Calculated properties

- Gd6CrO12 [R-3]: r2SCAN computed bandgap 0.8 eV
- MgGeO3 ilmenite: evGW0 computed bandgap 7.3 eV; vs experimental value: MgGeO3 (Pbca): optical gap = 5.68 eV (polycrystal, 295 K, diffuse reflectance)
- MgZn2O3 [Cmc2_1]: r2SCAN+rVV10 computed bandgap 2.1 eV; vs experimental value: MgZn2O3 (alloy, P63mc): band gap = 3.99 eV (film, optical transmission)
- Rb3Ba70(BO3)24P23 [P-3m1]: r2SCAN computed bandgap 1.0 eV
- LiScHf4Zr15O39 [P1]: HSE06 computed bandgap 2.2 eV
- MgTiV2O8 [C2/m]: HSE06 computed bandgap 3.9 eV
- wurtzite ZnO: HSE06 computed bandgap 2.5 eV; vs experimental value: band gap = 3.2 eV (wurtzite)
- Sr2HfSiO6 [Fm-3m]: G0W0 with spin-orbit coupling computed bandgap 6.8 eV